Simulation summary

- Ru₃Th₂Li (R3̄m, #166): r²SCAN site magnetic moment (max.) 0.70 μ_B, magnetization 0.00 T, abs(P(EF)) 0.0 %, ferromagnetic stabilization energy relative to the lowest competing magnetic order -5 meV per magnetic atom
- InHgMg₄ (Amm2, #38): r²SCAN formation enthalpy -0.14 eV per atom
- LuVOs (Imma): r²SCAN formation enthalpy -0.34 eV per atom
- RuBa₂H₅ (I4mm, #107): r²SCAN mass density 4.90 g cm⁻³, cohesive energy (E_coh) 3.31 eV per atom, total DOS at the Fermi energy 0.111 per eV per atom
- CH₃NH₃SnBr₃ (Pm, #6): r2SCAN+rVV10 mass density 3.25 g cm⁻³, ΔE vs. competing phases 41 meV/atom, cohesive energy (E_coh) 3.39 eV per atom
- UCs₂O₂I₄ (C2/m, #12): r²SCAN formation enthalpy -2.04 eV per atom
- BiHg2BeF7 (Pc): HSE06 calculated smallest valence-to-conduction band separation at the same k-point 4.76 eV, calculated band gap in the presence of spin-orbit coupling 4.71 eV, mass density 5.12 g cm⁻³, ΔE vs. competing phases 36 meV/atom
- alpha-GeTe: HSE06 calculated band gap 0.74 eV [experiment: optical gap = 0.8 eV (crystalline, approximate absorption edge, probably Burstein-shifted above the true gap)]
- BiRaO₂Br (C2/m, #12): r²SCAN clamped-ion permittivity ε∞ computed with the r2SCAN functional 4.10
- ThCr2Si2-type Co₂ScSi₂: r²SCAN atomic volume 13.4 Å3/atom
- TlRbS (P3m1, #156): vdW-DF-cx formation enthalpy -0.73 eV per atom
- InCaTe₂ (I4₁/amd, #141): r2SCAN+rVV10 net spin moment 0.00 μ_B/atom
- Mg₇Sr₂LiP₂ (P4/nmm, #129): r²SCAN hyperbolic window width ΔE 0.09 eV, C* value in CIELAB colour space 12, L* 88, color coordinate a* 2, CIELAB b* 12, lowest principal plasma energy 0.39 eV
- Co₂LiO₄ (P2/m, #10): r2SCAN+U mass density 4.83 g cm⁻³, ΔE vs. competing phases 48 meV/atom
- Zn₂Pd₃Sr (P6/mmm, #191), at: L: r2SCAN, harmonic lowest zone-centre optical mode frequency calculated with r2SCAN (negative if imaginary) 51 cm-1, highest zone-centre mode frequency from r²SCAN, neglecting LO–TO splitting 248 cm-1, lowest r2SCAN phonon frequency at zone-boundary points q = G/2 (negative if imaginary) 35 cm-1, most negative vibrational frequency with the r2SCAN meta-GGA (0 if all frequencies are real) 0 cm-1, max. phonon freq. (r2SCAN) 268 cm-1, r²SCAN mean phonon frequency 134 cm-1
- Pb2MgTeO6 (R-3): r²SCAN (remark: without LO-TO splitting) highest phonon wavenumber at q = 0 (without LO–TO splitting) 746 cm-1 [experiment: Pb2MgTeO6 (Fm-3m): highest zone-centre phonon = 761 cm⁻¹ (powder, Raman)]